Calculated properties

Compound & Symmetry & Case & Method & Remark & Result & experiment \\
\hline
Al$_3$RhCu$_2$ & P4/mmm & - & r2SCAN+rVV10 & doubtful: it includes the strain energy of another functional's geometry & formation enthalpy -0.53 eV/atom & - \\
Al$_2$IrCoBe$_8$ & P$\bar{4}$m2 & -1% uniaxial strain along [100] & HSE06 & doubtful: the k-points may have missed a band edge, or a crossing of bands & calculated E$_g$ 0.70 eV & - \\
BaSi2 & P6/mmm & - & r2SCAN & - & atomic volume 25.0 Å3/atom & volume 26.87 Å³/atom (diffraction) \\
LiTiIrSn & F-43m & - & HSE06 & - & formation enthalpy -0.85 eV/atom & - \\
NiIr$_7$ & Fm$\bar{3}$m & +1.5% uniaxial strain along [110] & PBEsol & - & atomic volume 13.9 Å3/atom & - \\
W$_5$NbTa$_2$ & Fmmm & - & SOGGA & - & atomic volume 16.2 Å3/atom & - \\
C$_4$H$_8$Cl$_2$N$_8$Zn & P2$_1$/c & at 6 GPa & rVV10 & - & effective mass of electrons 2.02 m0 & - \\
Pb3Hg2Te5 & R-3m & - & PBEsol & - & formation enthalpy -0.21 eV/atom & - \\